First-principles data

When tetragonal Ti2AlRh (No. 123) is calculated with DFT (LDA), the softest optical mode frequency at q = 0 (negative if unstable) is 146.2 cm-1.
We ran DFT-r2SCAN on cubic MgTiFe4 (No. 216) (remark: doubtful) and found that its softest optical mode frequency at q = 0 (negative if unstable) is 92.67 cm-1.
When rhombohedral Sc2GeSe4 (No. 166) is calculated with PET-OMat-S+D3(BJ) (machine-learned potential), the softest optical mode frequency at q = 0 (negative if unstable) is 19.44 cm-1.
We ran DFT-PBEsol on tetragonal ScPd2Zn (No. 123) and found that its softest optical mode frequency at q = 0 (negative if unstable) is 118.7 cm-1, its ρph(300 K) in the ab plane is 27.90 μΩ cm, its 300 K lattice-scattering resistivity along c is 9.141 μΩ cm, its dimensionless electron–phonon coupling λel-ph is 0.291 and its average distance an electron travels between collisions at room temperature is 7.744 nm.
When SrO (P42/mnm) (on the lattice of BaO) is calculated with WC, the softest optical mode frequency at q = 0 (negative if unstable) is 73.82 cm-1.
When trigonal Hf2PtS5Se (No. 156) (+2% uniaxial deformation along [1-100], cell otherwise fixed) is calculated with rVV10, the softest optical mode frequency at q = 0 (negative if unstable) is 19.63 cm-1.
We ran DFT-r2SCAN on HfGeO4 (P-421m) and found that its softest optical mode frequency at q = 0 (negative if unstable) is 94.06 cm-1.
When rhombohedral Ba3Lu4O9 (No. 146) is calculated with DFT-PBEsol, the softest optical mode frequency at q = 0 (negative if unstable) is 32.61 cm-1, the average high-frequency dielectric constant is 4.402, the n_avg (long-wavelength limit, mean over directions) is 2.098 and the birefringence (ne − no) is 0.039.
We ran DFT-HSE06 on Cd2Zn3Se3Te2 (R3m) and found that its softest optical mode frequency at q = 0 (negative if unstable) is 26.63 cm-1.
We ran DFT-PBEsol on monoclinic Cs2AcLaTeS3 (No. 6) (keeping the Cs2AcLaSeS3 lattice) and found that its softest optical mode frequency at q = 0 (negative if unstable) is 38.97 cm-1, its average high-frequency dielectric constant is 5.395 and its n_avg (long-wavelength limit, mean over directions) is 2.323.
When orthorhombic Nb3B4 (No. 71) (+3% shear, axes [010] and [001]) is calculated with DFT-r2SCAN, the softest optical mode frequency at q = 0 (negative if unstable) is 197.3 cm-1.
We ran rev-vdW-DF2 on trigonal SiP (No. 164) ((0001) biaxial strain, ε = +0.5%) and found that its softest optical mode frequency at q = 0 (negative if unstable) is 106.5 cm-1.
When trigonal Mg3CdZn4Te8 (No. 156) is calculated with PET-OMAD-S (machine-learned potential), the softest optical mode frequency at q = 0 (negative if unstable) is 16.50 cm-1, the mean phonon thermal conductivity κph at a temperature of 300 K is 4.893 W m⁻¹ K⁻¹, the κL (⊥ c, 300 K) is 5.666 W m⁻¹ K⁻¹, the phonon thermal conductivity along the c-axis at room temperature is 3.349 W m⁻¹ K⁻¹ and the orientation-averaged phonon thermal conductivity at room temperature for isotopically pure material is 5.009 W m⁻¹ K⁻¹.
We ran PET-OMat-S+D3(BJ) (machine-learned potential) on orthorhombic BeZnTe2 (No. 26) and found that its softest optical mode frequency at q = 0 (negative if unstable) is 43.35 cm-1, its mean phonon thermal conductivity κph at a temperature of 300 K is 17.21 W m⁻¹ K⁻¹ and its orientation-averaged phonon thermal conductivity at room temperature for isotopically pure material is 18.34 W m⁻¹ K⁻¹.
We ran DFT-HSE06 on triclinic CuAgZnSiSTe3 (No. 1) and found that its softest optical mode frequency at q = 0 (negative if unstable) is 47.47 cm-1.
We ran PET-OMAD-S (machine-learned potential) on hexagonal Ti2Se (No. 194) (keeping the Ti2Te lattice) and found that its softest optical mode frequency at q = 0 (negative if unstable) is 78.72 cm-1.
When rhombohedral P4Te3 (No. 166) (external pressure of 1.5 GPa) is calculated with r2SCAN+D3(BJ), the softest optical mode frequency at q = 0 (negative if unstable) is 61.49 cm-1.
When trigonal ZrNbMo4 (No. 164) is calculated with PET-OMat-S (machine-learned potential), the softest optical mode frequency at q = 0 (negative if unstable) is 157.8 cm-1.
When CoSbS (Pbca) is measured, the thermal conductivity is 7.86 W/(m K) (polycrystal, 98% dense, 300 K, laser flash with DSC heat capacity). We ran DFT-PBEsol on cubic CoSbS (No. 198) and found that its softest optical mode frequency at q = 0 (negative if unstable) is 113.3 cm-1, its mean phonon thermal conductivity κph at a temperature of 300 K is 15.27 W m⁻¹ K⁻¹ and its orientation-averaged phonon thermal conductivity at room temperature for isotopically pure material is 15.46 W m⁻¹ K⁻¹.
When cubic CaCu4In (No. 216) (-0.75% uniaxial deformation along [001]) is calculated with HSE03, the softest optical mode frequency at q = 0 (negative if unstable) is 99.30 cm-1.
We ran DFT-r2SCAN on tetragonal NbCoGa2 (No. 123) (-1% uniaxial deformation along [100]) and found that its softest optical mode frequency at q = 0 (negative if unstable) is 114.9 cm-1.
When tetragonal ScRhAu2 (No. 123) is calculated with HISS, the softest optical mode frequency at q = 0 (negative if unstable) is 96.61 cm-1.
When LaSc5O9 (Cm) (-0.8% uniaxial strain along [010]) is calculated with DFT-PBEsol, the softest optical mode frequency at q = 0 (negative if unstable) is 96.87 cm-1, the average high-frequency dielectric constant is 5.064 and the n_avg (long-wavelength limit, mean over directions) is 2.250.
When monoclinic Ga2S3 (No. 9) (-1.5% uniaxial deformation along [010], cell otherwise fixed) is calculated with DFT-r2SCAN, the softest optical mode frequency at q = 0 (negative if unstable) is 73.02 cm-1.
When cubic Sn6SiO8 (No. 216) (external pressure of 7.5 GPa) is calculated with DFT-HSE06, the softest optical mode frequency at q = 0 (negative if unstable) is -88.34 cm-1.
We ran PET-MAD-S 1.6 (machine-learned potential) on hexagonal Nb3N (No. 187) and found that its softest optical mode frequency at q = 0 (negative if unstable) is -62.48 cm-1.
We ran MACE-MPA-0 (machine-learned potential) on tetragonal HfTiWN3 (No. 107) and found that its softest optical mode frequency at q = 0 (negative if unstable) is 72.30 cm-1.
When trigonal Ba3SrTa2O9 (No. 164) ((10-10) biaxial strain, ε = +1.2%) is calculated with DFT-PBEsol, the softest optical mode frequency at q = 0 (negative if unstable) is -105.5 cm-1.
We ran DFT-PBEsol on tetragonal Zr2As (No. 139) and found that its softest optical mode frequency at q = 0 (negative if unstable) is 96.69 cm-1.
We ran DFT-r2SCAN on tetragonal HfNbCu (No. 129) (keeping the HfMoCu lattice) and found that its softest optical mode frequency at q = 0 (negative if unstable) is 68.69 cm-1.
We ran DFT-HSE06 on tetragonal Fe2AlSi (No. 123) (-3.6% equibiaxial strain in (100), other strain components zero) and found that its softest optical mode frequency at q = 0 (negative if unstable) is 238.0 cm-1.
We ran DFT-PBEsol on monoclinic Ca2Bi2O7 (No. 12) and found that its softest optical mode frequency at q = 0 (negative if unstable) is -84.62 cm-1.